SnGe<sub>2</sub>SiO<sub>8</sub> [Pmmm] (+1.5% (001) biaxial strain, out-of-plane dimension fixed) was studied in PBE+D3(BJ), where its calculated smallest direct gap equals 0.945 eV.
Within PBE+D4, Na<sub>6</sub>Se<sub>2</sub>O<sub>8</sub>FCl [Fm-3m] is found to have a calculated smallest direct gap of 3.807 eV.
MgSb2O6 [P42/mnm] (+3% biaxial strain in the (001) plane) was studied in DFT-PBE, where its calculated smallest direct gap equals 0.794 eV. As measured, unstrained MgSb2O6 (P42/mnm) has an optical gap of 4.3 eV (powder, optical).
Within DFT-PBEsol, Mg6Sb3As [R-3m] (at 3 GPa) (remark: doubtful: the gap is so narrow that the bands may be crossed or inverted) is found to have a calculated smallest direct gap of 0.220 eV.
AlNbO<sub>4</sub> (aluminum niobate) [P-4m2] (at a pressure of 6 GPa) was studied in GW (G₀W₀@PBE), where its calculated smallest direct gap equals 3.549 eV.
brownmillerite-type Sr<sub>2</sub>In<sub>2</sub>O<sub>5</sub> was studied in hybrid DFT (HSE06), where its calculated smallest direct gap equals 2.231 eV.
Cd<sub>2</sub>SSe [Pmn2<sub>1</sub>] was studied in hybrid DFT (HSE06), where its calculated smallest direct gap equals 1.809 eV.
Si<sub>3</sub>Ge<sub>3</sub>N<sub>8</sub> [R3] (uniaxial strain ∥ [0001]: +4.5%) was studied in DFT-PBEsol, where its calculated smallest direct gap equals 2.512 eV.